Q: What does DFT-LDA give for ordered In$_{0.875}$Al$_{0.125}$P$_{0.75}$As$_{0.25}$ (space group Pm)?
A: The volume is 24.7 Å³ per atom.

Task: estimate the CHGNet 0.3.0+D3(BJ) (machine-learned potential) result for HfGeTi2O8 (space group P2) (+2.4% biaxial strain in the (001) plane).
Answer: volume 12.1 Å³ per atom

Task: estimate the r2SCAN meta-GGA result for TiGe (space group R$\bar{3}$m).
Answer: volume 16.2 Å³ per atom

Q: What does GGA-PBEsol give for ordered Cd$_{0.5}$Hg$_{0.5}$BeS$_{2}$ (space group P3m1) (+1.5% uniaxial deformation along [0001])?
A: The volume is 19.3 Å³ per atom.

Task: estimate the PET-OMat-S (machine-learned potential) result for NiCO3 (space group R-3c) (remark: not the ground state).
Answer: volume 9.3 Å³ per atom
In the lab, it shows a volume of 9.05 Å³/atom (diffraction).

Task: estimate the GGA-PBE result for SnSi3C2Ge2 (space group Cm) (+1% biaxial strain in the (001) plane).
Answer: volume 17.1 Å³ per atom

Task: estimate the r2SCAN meta-GGA result for SnSi$_{2}$O$_{6}$ (space group C222).
Answer: volume 16.2 Å³ per atom

Q: What does PBE+U give for Sr$_{4}$Mn$_{6}$WO$_{16}$ (space group I$\bar{4}$m2)?
A: The volume is 17.1 Å³ per atom.

Task: estimate the DFT-LDA result for PbSbAsO$_{6}$ (space group P$\bar{3}$1c) (+2.4% (0001) biaxial strain).
Answer: volume 13.6 Å³ per atom

Q: What does GGA-PBE give for HgZn$_{2}$SeTe$_{2}$ (space group P3m1) (under an applied pressure of 6 GPa)?
A: The volume is 26.7 Å³ per atom.

Q: What does MACE-MPA-0 (machine-learned potential) give for TaSbSe5 (space group Cmcm)?
A: The volume is 44.5 Å³ per atom.

Q: What does GGA-PBE give for AuIn (space group P4/mmm)?
A: The volume is 21.3 Å³ per atom.

Q: What does r2SCAN+rVV10 give for BiSbSeTe$_{2}$ (space group R3m)?
A: The volume is 32.1 Å³ per atom.

Q: What does GGA-PBE give for AgCuNiSn (space group Pmm2) (-1.5% uniaxial deformation along [001])?
A: The volume is 15.5 Å³ per atom.

Q: What does GGA-PBEsol give for NaScMn$_{4}$As$_{4}$ (space group C2/m)?
A: The volume is 15.5 Å³ per atom.

Task: estimate the PW91 result for spinel HgAl$_{2}$S$_{4}$.
Answer: volume 20.1 Å³ per atom
In the lab, HgAl2S4 (I-4) shows a volume of 22.07 Å³/atom (diffraction).

Q: What does rigid-ion Morse (force field) give for Ba2SnTiO6 (space group P4mm) (started as P4mm) (remark: doubtful)?
A: The volume is 13.4 Å³ per atom.

Task: estimate the GGA-PBEsol result for TiN (space group P63/mmc).
Answer: volume 9.6 Å³ per atom
Experiment gives TiN (Fm-3m) a volume of 9.51 Å³/atom (diffraction).

Task: estimate the PBE+U result for Mn3AlB6O15 (space group R3).
Answer: volume 11.6 Å³ per atom

Task: estimate the r2SCAN meta-GGA result for NiO (space group P42/mmc).
Answer: volume 9.6 Å³ per atom
When NiO (Fm-3m) is measured, the volume is 9.08 Å³/atom (diffraction).

Task: estimate the Tersoff (force field) result for Ge3Si5 (space group Cmm2).
Answer: volume 21.0 Å³ per atom

Q: What does MACE-MPA-0 (machine-learned potential) give for NbAg (space group Cmmm) (remark: doubtful: it relaxed to a cell whose proportions differ from the given one's by over 8%)?
A: The volume is 17.8 Å³ per atom.

Task: estimate the rev-vdW-DF2 result for ordered Hf$_{0.5}$Ti$_{0.5}$NbN$_{2}$ (space group P2/m).
Answer: volume 10.6 Å³ per atom

Task: estimate the PET-MAD-S 1.6 (machine-learned potential) result for MgGa$_{2}$GeN$_{4}$ (space group Pmm2) (-1% (001) biaxial strain).
Answer: volume 11.5 Å³ per atom

Q: What does PBE+D3(BJ) give for cubic SiP$_{2}$?
A: The volume is 15.2 Å³ per atom.
Experiment gives it a volume of 15.36 Å³/atom (diffraction).

Q: What does r2SCAN meta-GGA give for cubic SnTe?
A: The volume is 32.2 Å³ per atom.
In the lab, it shows a volume of 31.45 Å³/atom (diffraction).

Task: estimate the GGA-PBE result for InAl2P3 (space group P3m1) (+2% uniaxial strain along [1-100]).
Answer: volume 22.8 Å³ per atom

Task: estimate the PET-OMAD-S (machine-learned potential) result for InGaPSb (space group Pm) (-2.25% uniaxial strain along [100]).
Answer: volume 26.6 Å³ per atom

Q: What does GGA-PBE give for TaMoN$_{2}$ (space group P$\bar{6}$m2) (under an applied pressure of 6 GPa)?
A: The volume is 10.3 Å³ per atom.

Task: estimate the GGA-PBE result for diamond cubic Si (space group Fd$\bar{3}$m).
Answer: volume 20.4 Å³ per atom
Measurements on it find a volume of 20.02 Å³/atom (diffraction).

Q: What does r2SCAN meta-GGA give for RuCuAl$_{4}$ (space group P4/mmm)?
A: The volume is 16.4 Å³ per atom.

Task: estimate the MACE-MPA-0 (machine-learned potential) result for ordered LiTa$_{0.5}$Nb$_{0.5}$O$_{3}$ (space group R$\bar{3}$) (+1.5% (0001) biaxial strain).
Answer: volume 11.2 Å³ per atom